Computed values

compound, space group, system, functional, remark, result, measured
tetragonal Y₄ZnGa₃, "P4/mmm, no. 123", -, r2SCAN, -, ΔH_f -0.62 eV per atom, -
TaVGa, Imma, -, N12, -, ΔH_f -0.29 eV per atom, -
monoclinic Ag₂ZnSiS₄, "Pc, no. 7", -2% uniaxial strain along [001], PBEsol, -, strain energy 1.423 meV per atom; uniaxial normal stress (compression negative) -1.103 GPa, -
trigonal SrPbSeO₆, "P312, no. 149", -, PBEsol, -, hole effective mass (harmonic mean over directions) 4.423 m₀; arithmetic mean of the Voigt and Reuss shear moduli 39.76 GPa; modulus of elasticity (Hill average) 104.1 GPa; single-crystal elastic constant C11 195.1 GPa; single-crystal elastic constant C12 107.0 GPa, -
L12 Au₃Cu, -, -, MS2, -, volume per atom 15.8 Å³ per atom, volume 15.76 Å³/atom (diffraction)
cubic Hf₆AuSn, "Pm3̄, no. 200", -, PBEsol, -, electronic density of states near the Fermi level (within about 0.4 eV) 0.799 states/eV per atom; arithmetic mean of the Voigt and Reuss shear moduli 72.05 GPa; modulus of elasticity (Hill average) 182.2 GPa; single-crystal elastic constant C11 265.1 GPa; single-crystal elastic constant C12 60.81 GPa; single-crystal elastic constant C44 56.87 GPa, -
orthorhombic B₅NAs₄, "Imm2, no. 44", -, HSE06, -, calculated energy band gap 1.04 eV, -
SnSi3, Cm, -1.5% biaxial strain in the (001) plane, SevenNet-0 (machine-learned potential), -, strain energy 3.786 meV per atom; average in-plane stress (σ_xx + σ_yy)/2 (tensile > 0) -1.749 GPa, -
Ta2Ti3C2N3, P-6m2, -, PBEsol, -, v_t (polycrystal) 3.754 km/s; Debye temperature from elastic constants 573.2 K, -
AlN, F-43m, -1.5% biaxial strain in the (001) plane, HSE06+BSE, -, n_BSE(589 nm) 2.278, unstrained AlN (phase not stated): refractive index 2.2 (visible light)
SnSi5As8, Pm, -, PBEsol, -, calculated energy band gap 0.00 eV, -
orthorhombic calcium indium oxide, "Cmcm, no. 63", +1.5% biaxial strain in the (100) plane, r²SCANh, -, calculated lowest direct band-gap energy E_dir 3.165 eV; strain energy 5.883 meV per atom; average in-plane stress (σ_xx + σ_yy)/2 (tensile > 0) 4.926 GPa, "unstrained CaIn2O4 (Pnma): band gap 3.2 eV (powder, approximate, RuO2-loaded photocatalyst)"
Ti5In, P-62m, -, HSE06, -, single-crystal elastic constant C33 243.8 GPa; single-crystal elastic constant C44 63.35 GPa; ν_H 0.272; polycrystalline longitudinal sound velocity 6.218 km/s; v_t (polycrystal) 3.480 km/s; Debye temperature from elastic constants 442.4 K, -
rhombohedral In₃Ga₂N₄As, "R3m, no. 160", +0.75% uniaxial strain along [0001], PBEsol, without LO-TO splitting, ω_max(Γ) 634 1/cm, -
CdSiGeO5, C2/c, -, r2SCAN, -, cell parameter a 6.428 Å; cell length b 8.526 Å; unit-cell parameter c 6.730 Å; mass per unit volume 5.762 g cm⁻³; mean nearest-neighbor separation 1.811 Å; interaxial angle β in the conventional cell 113.6 deg, -
tetragonal ordered Cs₀.₅Rb₀.₅HBr₂, "I422, no. 97", -, PET-OMat-S (machine-learned potential), -, single-crystal elastic constant C44 4.23 GPa; ν_H 0.286; polycrystalline longitudinal sound velocity 2.214 km/s; v_t (polycrystal) 1.213 km/s; Debye temperature from elastic constants 123.2 K, -
tetragonal NiSn₄, "I4/mmm, no. 139", -1.2% biaxial strain in the (001) plane, PBEsol, without LO-TO splitting, ω_max(Γ) 183 1/cm, -
Ti4Mo3Rh, Pmmm, -, r²SCAN+rVV10, -, electronic density of states near the Fermi level (within about 0.2 eV) 1.137 states/eV per atom, -
orthorhombic TaV₂Mn, "Immm, no. 71", -, PBEsol, -, compression modulus 227 GPa, -
ZnBiTe, Pmn21, -, r²SCAN+rVV10, doubtful, electronic density of states near the Fermi level (within about 0.2 eV) 0.340 states/eV per atom, -
tetragonal SrTiPt, "P4/nmm, no. 129", -, HSE12s, -, calculated energy band gap 0.00 eV, -
LaCuMnGe2, I-4m2, -, HSE06, doubtful, volume per atom 19.4 Å³ per atom, -
tetragonal Sc₂SiSe, "P4/mmm, no. 123", -, PBEsol, -, ρ_ph(300 K) in the ab plane 18.66 micro-ohm cm; c-axis electron-phonon resistivity at 300 K 15.79 micro-ohm cm; electron-phonon interaction constant lambda 0.161; electron mean free path λ (300 K) 16.82 nm, -
Sc3Pt2Zn, P4/mmm, -, PET-OMat-S (machine-learned potential), -, compression modulus 108 GPa, -
rhombohedral ZnBiAsSe, "R3m, no. 160", on the lattice of ZnInAsSe, PET-OMat-S (machine-learned potential), without LO-TO splitting, ω_max(Γ) 246 1/cm, -
tetragonal MgScTa, "I4mm, no. 107", -, PET-MAD-S 1.6 (machine-learned potential), -, single-crystal elastic constant C11 168.7 GPa; single-crystal elastic constant C12 5.78 GPa; single-crystal elastic constant C13 41.10 GPa; single-crystal elastic constant C33 120.4 GPa; single-crystal elastic constant C44 53.60 GPa, -
Ta2NiIrPt2Zn2, C222, "+1.6% biaxial strain in the (001) plane, other dimensions held", rev-vdW-DF2, -, calculated energy band gap 0.00 eV, -
monoclinic Sr₅CaO₆, "C2/m, no. 12", -, r²SCAN+D3(BJ)-ATM, -, hole effective mass (harmonic mean over directions) 0.896 m₀, -
cubic ZrNbF₆, "Fm3̄m, no. 225", -, r2SCAN, "doubtful: a missing or small moment may come from starting with too little spin, or none", electronic density of states near the Fermi level (within about 0.2 eV) 1.159 states/eV per atom, -
hexagonal CaPt₃Al₂, "P6/mmm, no. 191", -, PBEsol, -, ΔH_f -1.02 eV per atom, -
tetragonal HfPdNi₂Ge₂, "P4mm, no. 99", -, r2SCAN, doubtful, Drude plasma energy ħω_p along the c axis 2.788 eV, -
monoclinic palladium diselenide, "P2₁/c, no. 14", "+2% biaxial strain in the (001) plane, other dimensions held", rVV10, -, mean nearest-neighbor separation 2.490 Å; shortest center-to-vertex distance in the Pd coordination polyhedron 2.524 Å; longest Pd bond length in the first coordination shell 2.543 Å, -